DFT results

LuNbO4 (P2/c), +1.5% biaxial strain in the (001) plane; HSE06@PBE; theoretical electronic band gap: 5.4 eV
frankdicksonite (BaF2); r²SCAN; V/N: 20 Å³/atom [observed: volume = 19.86 Å³/atom (diffraction)]
Zn2HgBeTe4 (C2), +2.4% biaxial strain in the (001) plane; HSE06@PBE; theoretical electronic band gap: 1.5 eV
Ti2SnSrO6 (P4mm); r²SCAN; lowest q = 0 optical phonon frequency ν_opt (minus sign if imaginary): -113.5 cm^-1
GaInO3 (R3c), -3% biaxial strain in the (0001) plane; MACE-MPA-0 (machine-learned potential); V/N: 11 Å³/atom [observed: unstrained GaInO3 (P63/mmc): volume = 11.42 Å³/atom (diffraction)]
cubic VSrO3; BLYP; DOS within ~0.2 eV of E_F: 0.365 states/eV per atom; spin polarization near E_F: 15.03 %
AlIn2PSb2 (P3m1); PW91; V/N: 31 Å³/atom
Ga2PAs (P3m1), +1.6% biaxial strain in the (0001) plane; GW (G0W0@PBE); theoretical electronic band gap: 1.1 eV [observed: unstrained GaP0.5As0.5 (alloy, F-43m): band gap = 2.05 eV]
RuCePO (P4/nmm), at 20 GPa; GGA-PBEsol; volume change: -11.13 %
Ga4Te2SeS (P3m1); PBEsol+D3; average electron effective mass: 0.14 m0
LiLaHfZrO6 (I-4); SevenNet-l3i5 (machine-learned potential); V/N: 14 Å³/atom
Al4PAs3 (Pc); r2SCAN+rVV10; formation energy from the elements: -0.6 eV/atom
A15 V3Pt (Pm-3n), +1% uniaxial strain along [001]; GGA-PBE; DOS within ~0.2 eV of E_F: 1.397 states/eV per atom; strain energy: 1.402 meV per atom; uniaxial stress (tension positive): 3.334 GPa
CsNC (Amm2); MACE-MPA-0 (machine-learned potential); formation energy from the elements: -0.4 eV/atom [observed: CsNC (Pm-3m): formation enthalpy = -27 kcal/mol (298 K)]
Mg2SnSiP4 (I-4); SevenNet-0 (machine-learned potential); formation energy from the elements: -0.4 eV/atom
Mg2SiGeO6 (Cm); r²SCAN; lattice parameter along the a axis: 12.61 Å; unit-cell edge length b: 2.957 Å; unit-cell edge length c: 5.688 Å; calculated density: 3.914 g/cm³; avg. NN distance r_NN: 1.748 Å; cell angle beta (conventional cell): 101.0 °
TaSbSe5 (I4mm); LDA; DOS within ~0.2 eV of E_F: 0.448 states/eV per atom
Ni3Pt4Fe7 (Pm); GGA-PBEsol; V/N: 12 Å³/atom
C15 ZrFe2 (Fd-3m); GGA-PBEsol (remark: doubtful); DOS within ~0.2 eV of E_F: 0.848 states/eV per atom
Al2GaN3 (I4/mmm); GGA-PBE (remark: doubtful: it includes the strain energy of another functional's geometry); formation energy from the elements: -0.8 eV/atom
ZnCdPF (P-6m2); LDA; V/N: 18 Å³/atom
ZrMnO3 (R3c), -3% biaxial strain in the (0001) plane, other dimensions held; GGA-PBE; largest on-site spin moment: 4.254 μ_B; strain energy: 29.45 meV per atom; mean biaxial stress (tension positive): -13.03 GPa
ReMo3S8 (Pmm2); rev-vdW-DF2; theoretical electronic band gap: 0.0 eV
Zn2HgS3 (P3m1), -0.5% biaxial strain in the (0001) plane; Stillinger-Weber (force field); strain energy: 0.423 meV per atom; mean biaxial stress (tension positive): -0.629 GPa
Co2Fe5 (Fmmm), +1.6% biaxial strain in the (001) plane; GGA-PBEsol; net magnetization: 2.3 μ_B/atom
MoWSSe3 (P3m1), -1% biaxial strain in the (0001) plane; GW (G0W0@PBE); theoretical smallest valence-to-conduction band gap at the same k-point: 1.972 eV
Ge2SiN4 (Cc), at 4 GPa; GGA-PBE (remark: doubtful); direction-averaged hole mass m_h (harmonic mean): 1.313 m0
cuprite-type Ag2O; PET-OMat-S (machine-learned potential); elastic constant C11: 69.49 GPa; elastic constant C12: 74.29 GPa; elastic constant C44: 3.53 GPa
AlGaP2 (R3m); GGA-PBEsol; V/N: 21 Å³/atom
ZnHgCdS3 (Imm2), +4.5% shear strain between [001] and [100]; Stillinger-Weber (force field); strain energy: 4.473 meV per atom; tangential stress: 1.438 GPa
Ta2Se5 (Cmmm); GGA-PBEsol (remark: without LO-TO splitting); maximum zone-center phonon frequency (no LO-TO splitting): 252 cm^-1
HfRh3 (Pm-3m), -3.6% biaxial strain in the (001) plane; SevenNet-l3i5 (machine-learned potential); lowest q = 0 optical phonon frequency ν_opt (minus sign if imaginary): 83.70 cm^-1